Computed values

[r²SCAN] Ti₄Ta₂CN (P3̄m1, no. 164): electronic density of states near the Fermi level (within about 0.2 eV) = 0.944 states/eV per atom
[PET-OMAD-S (machine-learned potential)] Ca2Pb3SnSb2 (P-4m2): atomic volume = 28 Å3/atom
[CHGNet 0.3.0 (machine-learned potential)] Co₂RhNiP₂ (P6̄2m, no. 189), under 15 GPa pressure (remark: doubtful: it relaxed to a cell whose proportions differ from the given one's by over 8%): atomic volume = 11 Å3/atom
[Stillinger-Weber (force field)] ordered Cd₀.₅Hg₀.₅S (Pmn2₁, no. 31): atomic volume = 25 Å3/atom
[HSE06] HfTiTe6, sheet (remark: doubtful: this k-mesh is coarse for a metal): work function = 5.3 eV
[MEAM (force field)] Nb₆Fe₇ mu phase, (0001)-plane biaxial strain: +1%: strain energy = 2.075 meV atom⁻¹, average in-plane stress (tensile positive) = 2.264 GPa
[PBE] Au3Cu2Ag3 (P-4m2), +3% biaxial strain in the (001) plane, other dimensions held: strain energy = 19.94 meV atom⁻¹, average in-plane stress (tensile positive) = 6.133 GPa
[WC] BaFeF₄ (Cmc2₁, no. 36), non-spin-polarized: atomic volume = 14 Å3/atom; vs measured: BaFeF4 (Cmc21): volume 15.33 Å³/atom (diffraction)
[PBE] CdZn2S3 (P3m1), +2.4% biaxial strain in the (0001) plane, other dimensions held (remark: without LO-TO splitting): ω_max(Γ) = 308 1/cm
[r²SCAN] CaZn3O4 (I-42m), +1% uniaxial strain along [100]: electron band mass = 0.28 m0
[LDA] ordered Sn₀.₅Si₀.₅O₂ (Cmmm, no. 65): ρ_calc = 5.984 g/cm3, mean nearest-neighbour distance = 1.827 Å, unit cell dimension a = 6.231 Å, cell length b = 6.385 Å, unit-cell parameter c = 2.941 Å, Sn-site bond length averaged over the 6 nearest neighbours = 2.026 Å
[LDA] K₂TaBiS₆ (P4/mmm, no. 123): atomic volume = 25 Å3/atom
[PBEsol] tetragonal BaNi₂As₂: unit cell dimension a = 4.087 Å, unit-cell parameter c = 11.64 Å, ρ_calc = 6.910 g/cm3, mean nearest-neighbour distance = 2.546 Å, shortest Ba nearest-neighbour distance = 3.395 Å, maximum first-shell bond length around barium = 3.556 Å; vs measured: a = 4.136, c = 11.66 Å (ThCr2Si2 type, single crystal, 200 K, single-crystal neutron diffraction)
[r²SCAN] orthorhombic Ni₂Si, uniaxially strained by +3% along [100]: electronic density of states near the Fermi level (within about 0.4 eV) = 0.376 states/eV per atom
[PET-OMAD-S+D3(BJ) (machine-learned potential)] TiSO₅ (Pnma, no. 62): atomic volume = 14 Å3/atom; vs measured: volume 12.95 Å³/atom (298 K, diffraction)
[r²SCAN] omeiite (OsAs2) (Pnnm): polycrystalline shear modulus in the Voigt-Reuss-Hill approximation = 135.5 GPa, aggregate Young's modulus Y (VRH) = 325.6 GPa, VRH Poisson's ratio = 0.201, vL (polycrystal) = 5.720 km/s, polycrystalline transverse sound velocity = 3.498 km/s
[PW91] NbMoRhCo (Pmmm, no. 47), under 7.5 GPa pressure: electronic density of states near the Fermi level (within about 0.2 eV) = 0.862 states/eV per atom, Fermi-surface average of vF = 4.966 10⁵ m/s
[PBEsol] ordered ZnSe₀.₅Te₀.₅ (P2, no. 3), (100)-plane biaxial strain: +2.4%: unit cell dimension a = 6.964 Å, cell length b = 4.206 Å, unit-cell parameter c = 9.498 Å, ρ_calc = 6.041 g/cm3, mean nearest-neighbour distance = 2.538 Å, shortest Te nearest-neighbour distance = 2.633 Å
[r²SCAN+rVV10] ReVS₂Se₂ (P6̄m2, no. 187): electronic density of states near the Fermi level (within about 0.2 eV) = 0.426 states/eV per atom, spin polarization around the Fermi energy = -8.03 %, largest atomic spin magnetic moment = 0.918 μ_B
[PBEsol] Zr5Al2C3 (R-3m), -1% biaxial strain in the (0001) plane: atomic volume = 16 Å3/atom
[PBE] full-Heusler CrRu₂Al (Fm3̄m, no. 225) (remark: not the ground state; doubtful: it includes the strain energy of another functional's geometry): E_form = -0.3 eV atom⁻¹
[optB88-vdW] TaWAs₂Cl₂ (P6̄m2, no. 187): atomic volume = 20 Å3/atom
[rev-vdW-DF2] Sn2MgO3 (P4/nmm): atomic volume = 18 Å3/atom
[WC] ordered Na₀.₅Li₀.₅S (P3m1, no. 156), (0001)-plane biaxial strain: -0.75%: electron band mass = 0.48 m0
[HSE06] moschelite (HgI): calculated direct band gap = 2.624 eV
[MACE-MPA-0 (machine-learned potential)] Al₃B₂P₂As₃ (R3m, no. 160): polycrystalline shear modulus in the Voigt-Reuss-Hill approximation = 36.51 GPa, aggregate Young's modulus Y (VRH) = 95.00 GPa, C11 = 136.3 GPa, C12 = 56.81 GPa, C13 = 42.74 GPa, C33 = 159.1 GPa
[LDA] 4H-Ge, (0001)-plane biaxial strain: +1.5%: calculated band gap Eg = 0.0 eV
[PBEsol] Ga₆S₇ (P2₁/m, no. 11): frequency of the lowest Γ-point optical mode (negative values denote imaginary frequencies) = -70.51 1/cm
[PBE] hcp Cu (P6₃/mmc, no. 194) (remark: doubtful): frequency of the lowest Γ-point optical mode (negative values denote imaginary frequencies) = 104.4 1/cm
[HSE06@PBE] Y₂Se₃ (Pnma, no. 62), (001)-plane biaxial strain: +1%: calculated direct band gap = 1.187 eV
[PET-OMat-S (machine-learned potential)] Mg₆S₃SeTe₂ (P3m1, no. 156): frequency of the lowest Γ-point optical mode (negative values denote imaginary frequencies) = 25.99 1/cm
[HSE06@PBE] BaZrSn₂O₇ (Imma, no. 74): calculated band gap Eg = 3.9 eV